First-principles data

| compound | symmetry | system | functional | result | experiment |
|---|---|---|---|---|---|
| ScAlO3 | #161 | +1.6% (0001) biaxial strain | PET-OMat-S (machine-learned potential) | volume per atom 10.2 Å³ per atom | unstrained ScAlO3 (Pnma): volume 9.30 Å³/atom (293 K, diffraction) |
| ordered Sn0.5Si0.5Se2 | #5 | - | LDA | electron band mass 0.34 m_0 | - |
| SrTiO3 | R3m | - | GGA-PBE | lattice parameter a 5.576 Å; c-axis length 6.857 Å; theoretical density 4.951 g/cc; average distance from each atom to its closest neighbor 2.050 Å | SrTiO3 (Pm-3m): density 5.13 g/cm³ (synthetic) |
| LiLuO2 | R-3m | - | GGA-PBE | electron band mass 0.78 m_0 | - |
| Sn4Ge3C | P-43m | - | PET-MAD-S 1.6 (machine-learned potential) | volume per atom 25.1 Å³ per atom | - |
| CdSO4 | I-4 | - | GGA-PBEsol | volume per atom 17.8 Å³ per atom | CdSO4 (Pmn21): volume 12.12 Å³/atom (diffraction) |
| In4NPAs2 | #6 | [010] axis strained uniaxially by +1.2% | GGA-PBE | E(ε) − E(0) 0.825 meV per atom; σ_uniaxial (tensile > 0) 0.932 GPa | - |
| Ti3Co3PbSi2 | #189 | - | r²SCAN | electronic DOS in a window of about ±0.2 eV centered on the Fermi energy 0.724 states/eV per atom | - |
| CdAl2SnO6 | #164 | -0.75% (0001) biaxial strain | rev-vdW-DF2 | lowest zone-centre optic mode frequency (negative when imaginary) 51.88 cm-1 | - |
| Cu2Co2N | P4/mmm | - | GGA-PBEsol | heat of formation 0.33 eV/atom | - |
| chalcopyrite BeSiN2 | #122 | 2.5 GPa | LDA | volume per atom 8.1 Å³ per atom | BeSiN2 (Pna21) at ambient pressure: volume 8.36 Å³/atom (diffraction) |
| ordered GaSe0.5S0.5 | - | 2D sheet, +3% in-plane biaxial strain | PBE+SOC | calculated min. direct gap 1.560 eV | - |
| ZrS2 | - | 2D sheet, +0.75% in-plane biaxial strain | GFN1-xTB (tight binding) | calculated bandgap 1.05 eV | - |
| BaCaSn2O6 | P4/mmm | - | rigid-ion Morse (force field) | Voigt–Reuss–Hill shear modulus 89.58 GPa; Young's modulus (Voigt–Reuss–Hill average) 225.5 GPa; C11 283.0 GPa; C12 96.57 GPa; C13 89.28 GPa; C33 286.3 GPa | - |
| Cu3Au-type TiZn3 | - | - | r²SCAN | C44 85.20 GPa; Poisson's ratio ν_H in the Hill approximation 0.320; isotropic aggregate V_P 5.013 km s⁻¹; transverse sound velocity v_t of the polycrystalline aggregate 2.579 km s⁻¹; Debye temperature from elastic constants 352.0 K | - |
| ThCr2Si2-type YIr2Si2 | - | 9 GPa | SevenNet-0 (machine-learned potential) | lowest zone-centre optic mode frequency (negative when imaginary) 100.7 cm-1 | - |